Calculated properties

cubic Zr$_4$Rh$_4$SbAs$_3$ in P$\bar{4}$3m, no. 215 (-1.5% uniaxial strain along [001]) was studied in DFT (r2SCAN), where its volume equals 19 Å³ per atom.
Within PET-MAD-S 1.6 (machine-learned potential), monoclinic Pd$_2$AlGe in P2$_1$/c, no. 14 is found to have a volume of 16 Å³ per atom.
tetragonal CuGa$_4$AlTe$_8$ in P$\bar{4}$2m, no. 111 was studied in PET-OMat-S (machine-learned potential), where its volume equals 31 Å³ per atom.
Within DFT (r2SCAN), La4In2O in I4/mmm is found to have a volume of 30 Å³ per atom.
Within DFT (PBEsol), spinel MgTi$_2$O$_4$ (-3.6% biaxial strain in the (111) plane) is found to have a volume of 10 Å³ per atom.
Within DFT (r2SCAN), orthorhombic PtPd$_7$ in Cmmm, no. 65 (+1.5% uniaxial strain along [001]) is found to have a volume of 15 Å³ per atom.
Within vdW-DF-cx, C10H10Cl2HgN6O2 in P-1 (at 6 GPa) is found to have a volume of 9 Å³ per atom. In experiments on C10H10Cl2HgN6O2 (P-1) at ambient pressure, the volume is 11.54 Å³/atom (298 K, diffraction).
Within DFT (PBEsol), tetragonal AuCu$_2$Al$_3$ in P4/mmm, no. 123 is found to have a volume of 14 Å³ per atom.
trigonal Cd$_4$HgZnS$_6$ in P3m1, no. 156 was studied in DFT (PBEsol), where its volume equals 24 Å³ per atom.
orthorhombic Cu$_2$Cd$_2$SSe$_3$ in Cmmm, no. 65 was studied in PET-MAD-S 1.6 (machine-learned potential), where its volume equals 20 Å³ per atom.
orthorhombic Ag$_2$SbGaSe$_4$ in Ama2, no. 40 was studied in SevenNet-l3i5 (machine-learned potential), where its volume equals 29 Å³ per atom.
SrMg2Zn2 in I4/mmm was studied in hybrid DFT (HSE06), where its volume equals 25 Å³ per atom.
Within vdW-DF, tetragonal SiH$_8$ in I$\bar{4}$m2, no. 119 (at 1 GPa) is found to have a volume of 11 Å³ per atom.
Within DFT (r2SCAN), hexagonal Y$_3$Ni$_2$AgAl$_3$ in P$\bar{6}$2m, no. 189 is found to have a volume of 19 Å³ per atom.
Within DFT (r2SCAN), orthorhombic Y$_2$AlInN$_4$ in Cmmm, no. 65 is found to have a volume of 13 Å³ per atom.
rhombohedral Al$_2$W$_5$ in R$\bar{3}$m, no. 166 was studied in EAM (force field), where its volume equals 16 Å³ per atom.